Calculated properties

KYbSiS₄ in P2₁ / revPBE+D3 / mean atomic volume 23 Å³ per atom; vs measured: volume = 24.10 Å³/atom (298 K, diffraction)
YNiSi3 in Cmmm / revPBE / ΔH_f -0.7 eV atom⁻¹
NaBrO₃ in P2₁3 / PBE+D3 / static dielectric constant ε_0 6; vs measured: static permittivity = 5.7 (298 K, constant stress, at 1 kHz)
matlockite-type LaOCl / vdW-DF2 / ΔH_f -3.5 eV atom⁻¹; vs measured: formation enthalpy = -1018.8 kJ/mol, or -3.5197 eV/atom (tetragonal, 298 K)